| Compound | Space group | Case | experimental value | Theory | Remark | Result |
|---|---|---|---|---|---|---|
| erbium ruthenium gallium germanide Er₃Ru₂GaGe₂ | Cmc2₁ | - | - | DFT-r2SCAN | 4f moments left out | magnetization M 0.00 μ_B/atom |
| Ba5Zn3 | I4/mcm | - | - | DFT-PBEsol | - | D_calc 4.83 g/cm^3; energy relative to the most stable decomposition products 55 meV/atom; DOS at E_F 1.57 per eV per atom |
| bytízite (Cu₃SbSe₃) | - | - | formation enthalpy -164 kJ/mol (at 298 K, by electromotive force measurements) | HSE06+D3 | - | heat of formation -0.22 eV/atom |
| Mn₂NiPd₅ intermetallic | Cmmm | (110) surface | - | DFT-r2SCAN | - | surface energy σ 1.74 J m⁻² |
| LaRu2P2 | Immm | - | - | DFT-r2SCAN | - | heat of formation -1.13 eV/atom |
| MnGa₁₅As₁₅Se | R3m | - | - | DFT-r2SCAN | - | mean atomic volume 22.9 Å³/atom |
| nickel gallium silicide Ni₂Ga₂Si | P3̄m1 | - | - | DFT-r2SCAN | - | heat of formation -0.40 eV/atom |
| In2AlP3 | Imm2 | start: r²SCAN, carriers: holes | - | G0W0 from r²SCAN, with spin-orbit coupling where it matters, at 300 K | - | p-type DOS effective mass m_d* at the G₀W₀ level 0.62 m_0 |
| barium nickel iridium oxide Ba₂NiIrO₆ | P6̄m2 | - | - | r²SCAN+U | - | largest atom-resolved magnetic moment 1.55 μB; net magnetization 0.00 T |
| ZnB₃N₃Te | P3̄ | - | - | DFT-r2SCAN | - | D_calc 3.71 g/cm^3; atomization energy per atom 5.73 eV/atom |
| ordered In₀.₅Al₀.₅As | Pna2₁ | - | - | r²SCAN+rVV10 | - | heat of formation -0.48 eV/atom |
| Zr₅Pt₂Cu₃In₃Sn₂ | C2 | - | - | DFT-HSE06 | - | computed E_gap 0.30 eV |
| ScPtAl intermetallic | Imma | - | - | DFT-r2SCAN | - | magnetization M 0.00 μ_B/atom |
| Ti2NbWC4 | I-4m2 | - | - | DFT-r2SCAN | - | D_calc 8.38 g/cm^3; energy relative to the most stable decomposition products 49 meV/atom; atomization energy per atom 7.46 eV/atom; DOS at E_F 0.29 per eV per atom |
| Li2Al2VO5 | P2/c | - | - | r²SCAN+U | - | mean atomic volume 8.4 Å³/atom |
| SrY₂Ge₄O₁₂ | P4/nbm | - | - | DFT-r2SCAN | - | shear modulus 55 GPa; modulus of elasticity in tension 142 GPa |
| gadolinium manganese oxide Gd₂Mn₂O₇ | Ima2 | (110) surface | - | DFT-r2SCAN | may be polar | surface energy σ 1.25 J m⁻² |
| indium selenide In₅Se₇ | R3̄ | - | - | r²SCAN+rVV10 | - | heat of formation -0.65 eV/atom |
| BaGd₇Sc₈O₁₅F(201̄) surface | Cm | another cut of the same face | - | DFT-r2SCAN | may be polar | surface energy σ 0.82 J m⁻² |
| calcium bismuth iodide Ca₄BiI₅ | C2/m | - | - | DD-RSH-CAM with spin-orbit coupling | - | computed DD-RSH-CAM E_g(min. direct) − E_g(fundamental) 0.08 eV |
| dimolybdenum nitride | P4/nmm | - | - | revTPSS | - | magnetization M 0.00 μ_B/atom |
| wurtzite InAs | P63mc | (10-10) surface | InAs (F-43m): ionisation energy 5.3 eV (photoemission threshold) | r²SCAN+rVV10 | - | valence band maximum below the vacuum level 5.10 eV |
| PaBO₄ | I4₁/amd | - | - | DFT-HSE06 | - | magnetization M 0.00 μ_B/atom |
| cobalt germanide Co₇Ge | C2/m | (110) surface | - | DFT-r2SCAN | - | work function Φ 4.45 eV |
| GeO(SO₄) | C2/c | F_O | - | the study of a defect in HSE06 (with r²SCAN's lattice and size correction) | - | HSE06 dopant donor ionization energy E_C − E_D 2.05 eV; acceptor transition level of the defect above the valence band maximum (HSE06) 3.58 eV; min(E_T − E_V, E_C − E_T) for the deepest defect level in HSE06 2.05 eV |
| cobalt nickel gallium antimonide CoNi₁₂Ga₂Sb | P4/mmm | - | - | DFT-r2SCAN | - | mean atomic volume 11.4 Å³/atom |
| ThHfN₂Te | Pmmm | - | - | DFT-HSE06 | - | computed E_gap 1.28 eV |
| LiCuSi2B12 | Pc | (001) surface | - | DFT-r2SCAN | may be polar | surface energy σ 2.44 J m⁻² |
| scandium boride ScB₄ | P4/mbm | - | - | DFT-r2SCAN | - | heat of formation -0.53 eV/atom |
| nickel(II) nitrate(101̄0) surface | P3₂21 | - | - | r²SCAN+U+rVV10 | - | surface energy σ 0.21 J m⁻² |
| nickel iridium zinc nitride Ni₁₄IrZn₅N₄ | P4/m | - | - | DFT-r2SCAN | the magnetic order is undecided | largest atom-resolved magnetic moment 0.60 μB; net magnetization 0.15 T; absolute spin polarisation at the Fermi level 4 %; lowest energy among non-FM spin configurations, referenced to FM 1 meV per magnetic atom |
| tin vanadium bromide SnV₂Br₆ | C2/m | - | - | r²SCAN+rVV10 | - | shear modulus 8 GPa; modulus of elasticity in tension 22 GPa |